First-principles data

According to mBJ, substitutional In on the Sn site (InSn) in KLiSnN2 (P-4m2, No. 115) (25% In doping) (remark: doubtful: a missing or small moment may come from starting with too little spin, or none) has a theoretical widest gap near the Fermi level of 1.835 eV and a theoretical gap between filled and empty levels of 0.000 eV.

At the DFT-r2SCAN level, TaNb5N6 (P-62m, No. 189) shows a volume of 10.7 Å³/atom.

At the DFT-PBE level, KNbO3 (R-3) shows a density of 3.812 g/cm³, a mean distance to the nearest neighbour of 2.066 Å, a lattice constant a of 5.499 Å, a lattice constant c of 17.97 Å and a mean distance from K to its 6 nearest neighbours of 2.761 Å. Experiment gives KNbO3 (Amm2) a density of 4.64 g/cm³ (298 K).

At the LDA+U level, a (110) slab of ZnTe (zinc telluride) (F-43m, No. 216) (4.3 Å thin film) (remark: doubtful: it includes the strain energy of another functional's geometry) shows a surface energy of 0.39 J/m2. In experiments on it, the surface energy is 0.56 J/m² ((110) face, fracture energy, fracture experiments).

At the HSE06@PBE level, RbLi6BiO6 (R-3m, No. 166) shows a theoretical widest gap near the Fermi level of 2.982 eV and a theoretical gap between filled and empty levels of 2.929 eV.

At the DFT-PBE level, substitutional Se on the N site (SeN) (site 5 of 6) in InGa3Al2N6 (P3m1, No. 156) (1 in every 18 substituted) shows a theoretical widest gap near the Fermi level of 0.309 eV and a theoretical gap between filled and empty levels of 0.000 eV.

At the DFT-r2SCAN level, an atomically thin sheet of 1T-tantalum(IV) sulfide (N = 4 layers) shows a work function of 5.20 eV. Measurements on TaS2 (P-3m1) find a work function of 5.2 eV.

At the RPBE level, cubic aluminium nitride (F-43m, No. 216) (remark: doubtful: it includes the strain energy of another functional's geometry) shows an energy of formation of -1.36 eV/atom. Experiment gives AlN (P63mc) a formation enthalpy of -76.1 kcal/mol (298 K, dissociation pressure).

At the DFT (LDA) level, a sheet of SnSSe (P3m1) (5 layers) shows a hole mass (harmonic mean over directions) of 0.467 m_e.

According to DFT-PBEsol, a neutral Bi-on-Te antisite (site 2 of 8) in a sheet of Bi5SbSeTe8 (30-atom cell, from the pure elements) has a defect formation energy of 1.04 eV.

According to HSE06@PBE, the (11-20) surface of MgZn2O3 (P3m1) (9.7 Å film) has an electron affinity of 3.79 eV.

At the revPBE level, a sheet of 1T-HfS2 (P-3m1) (2 layers) shows an electron affinity of 5.05 eV.

According to DFT-PBEsol, neutral interstitial Si (Si_i) in IrAgSi2 (Pmn21, No. 31) (calculated in a cell of 32 atoms) has a density of states within about 0.4 eV of the Fermi level of 0.295 states/eV per atom.

At the DFT-PBE level, K2Au2GeSe4 (Fddd, No. 70) shows a theoretical smallest direct gap of 1.306 eV.

According to PET-MAD-S 1.6+D3(BJ) (machine-learned potential), a (0001) slab of corundum-type rhodium sesquioxide (4.6 Å thin film) has a surface energy of 1.88 J/m2.

According to DFT-PBE, a (100) slab of TiNbO4 (Cmmm, No. 65) (6.6 Å thin film) has a density of states within about 0.2 eV of the Fermi level of 0.453 states/eV per atom.